Calculated properties

Calculations on TaAlCa₂O₆ in P4/mmm, no. 123 with DFT (LDA) yield a volume per atom of 11.2 A^3/atom.
Calculations on PbTiBa₂O₆ in Amm2, no. 38 with MACE-MPA-0+D3(BJ) (machine-learned potential) yield a volume per atom of 14.8 A^3/atom.
With PBE+D3(BJ), we obtain for ReMo₃S₈ in Imm2, no. 44 (at 3 GPa) a longest Re–neighbour distance in the first coordination sphere of 2.396 Å and a relative change in volume ΔV/V0 of -4.756 %.
With DFT (r2SCAN), we obtain for AlSc₃N₄ in P4̄3m, no. 215 (+1.5% uniaxial strain along [110], other dimensions held) (remark: without LO-TO splitting) a highest Γ-point phonon frequency of 629 cm^-1.
With PET-OMat-S (machine-learned potential), we obtain for SiSn in Imm2, no. 44 (-1% uniaxial strain along [100]) a volume per atom of 27.7 A^3/atom.
With PW91, we obtain for Ni₃RuGe₄ in Pm, no. 6 an electronic density of states near the Fermi level (within about 0.2 eV) of 0.289 states/eV per atom.
With DFT-PBE, we obtain for Ni4N in P-43m (remark: doubtful: it includes the strain energy of another functional's geometry) a ΔEf of 0.23 eV/atom.
With rigid-ion Morse (force field), we obtain for strontium metagermanate in R32, no. 155 (remark: without LO-TO splitting) a highest Γ-point phonon frequency of 886 cm^-1.
With GFN1-xTB (tight binding), we obtain for zirconium(IV) selenide in P3̄m1, no. 164 (+2% uniaxial strain along [1-100], other dimensions held) (remark: doubtful: it relaxed to a cell whose proportions differ from the given one's by over 8%; without LO-TO splitting) a highest Γ-point phonon frequency of 180 cm^-1.
Calculations on Si₅C₃ in Cm, no. 8 with SCAN yield an electronic density of states near the Fermi level (within about 0.2 eV) of 0.100 states/eV per atom.
Calculations on Ga₂CdZn₂GeO₈ in Cm, no. 8 (-0.5% uniaxial strain along [010]) with DFT-PBE yield a longest Ga–neighbour distance in the first coordination sphere of 2.086 Å and a ⟨ε⊥⟩ of 0.162 %.
Calculations on CdGePAs in R3m (-2% uniaxial strain along [0001]) with DFT (LDA) yield a theoretical bandgap of 0.00 eV.
In the lab, unstrained AlNdSi (noncentrosymmetric tetragonal I4_1md, I41md) shows a saturation moment per atom of 0.9667 μB (single crystal, in a saturating field, 2 K, magnetometry). With DFT-PBE, we obtain for AlNdSi in I4₁md, no. 109 (-1.5% biaxial strain in the (001) plane) a magnetic moment per atom of 1.17 μ_B/atom.
Experiment gives unstrained GaP (F-43m) a volume of 20.24 Å³/atom (diffraction). Calculations on gallium(III) phosphide in R3̄m, no. 166 (+3.6% biaxial strain in the (0001) plane) with DFT (r2SCAN) yield a volume per atom of 21.6 A^3/atom.
Calculations on MgSrSe₂ in R3̄m, no. 166 (+1.5% biaxial strain in the (0001) plane) with DFT-PBE yield a theoretical lowest direct band-gap energy E_dir of 1.994 eV.
Calculations on Al₅InSb₆ in P31m, no. 157 (+2.4% biaxial strain in the (10-10) plane) with AM05 yield a theoretical lowest direct band-gap energy E_dir of 0.669 eV.